Calculated properties

In2GeO2 in P2/m by r²SCAN => mean atomic volume 19.3 Å3/atom
LuFe2CrO6 in P1 by r2SCAN+U => mean atomic volume 10.5 Å3/atom
MoS2 in P63/mmc by r2SCAN+D4 => mean atomic volume 19.8 Å3/atom; vs experimental value: volume = 17.86 Å³/atom (diffraction)
BaNiInO4 in Cc by r2SCAN+U => mean atomic volume 13.2 Å3/atom
Ga3AlO3 in C2/m by r²SCAN => mean atomic volume 12.4 Å3/atom
ScTi4P5 in P63/mmc by r2SCAN+rVV10 => mean atomic volume 16.0 Å3/atom
H2Si2O3 in P321 by r²SCAN => mean atomic volume 15.3 Å3/atom; vs experimental value: H2Si2O3 (R-3): volume = 13.20 Å³/atom (diffraction)
K2O in P4/nmm by r²SCAN => mean atomic volume 20.8 Å3/atom; vs experimental value: K2O (Fm-3m): volume = 22.22 Å³/atom (diffraction)
GdAlO2 in Pmn21 by r²SCAN => mean atomic volume 12.7 Å3/atom
Ag3As2 in P-1 by r2SCAN+rVV10 => mean atomic volume 18.9 Å3/atom
Cu2ZrO3 in P-1 by r²SCAN => mean atomic volume 12.5 Å3/atom
Au2InSn2Si3 in P3m1 by r²SCAN => mean atomic volume 22.8 Å3/atom
HfO(C2O4) in Pnma by r2SCAN+rVV10 => mean atomic volume 9.9 Å3/atom
SrIn2WTe6 in P-3m1 by r²SCAN => mean atomic volume 32.9 Å3/atom
TiNbN2 in P63/mmc by r²SCAN => mean atomic volume 10.1 Å3/atom
Al3BC3 in P63/mmc by r²SCAN => mean atomic volume 11.4 Å3/atom
TiMo3Sn2 in P42/mmc by r²SCAN => mean atomic volume 17.3 Å3/atom
LaThCo4B4 in P4/mmm by r²SCAN => mean atomic volume 12.9 Å3/atom
Ta2MoO8 in Cm by r²SCAN => mean atomic volume 13.8 Å3/atom
Cs2SiF6 in Fm-3m by r²SCAN => mean atomic volume 19.5 Å3/atom; vs experimental value: volume = 19.52 Å³/atom (diffraction)
FeAl15C12 in R3m by r²SCAN => mean atomic volume 11.5 Å3/atom
Li3Co4Ni3Ga8 in Cmmm by r²SCAN => mean atomic volume 12.2 Å3/atom
Pd5As3 in P3121 by r2SCAN+rVV10 => mean atomic volume 16.3 Å3/atom
SrV3NSe4 in Pmmn by r2SCAN+rVV10 => mean atomic volume 19.8 Å3/atom
Y2Zr2O7 in Amm2 by r²SCAN => mean atomic volume 12.8 Å3/atom
NdHfAl2 in P-3m1 by r²SCAN => mean atomic volume 21.8 Å3/atom
Sr3MnO5 in I4/mmm by r2SCAN+U => mean atomic volume 17.2 Å3/atom
SrPtSe2 in C2/m by r²SCAN => mean atomic volume 27.1 Å3/atom
Cu2Hg2SnSe5 in P21 by r2SCAN+rVV10 => mean atomic volume 25.2 Å3/atom
CoPd2Au2 in I4/mmm by r²SCAN => mean atomic volume 15.3 Å3/atom
Au3AsSe4 in I-42m by r2SCAN+D4 => mean atomic volume 25.3 Å3/atom
InAlSnO5 in P63mc by r2SCAN+rVV10 => mean atomic volume 11.0 Å3/atom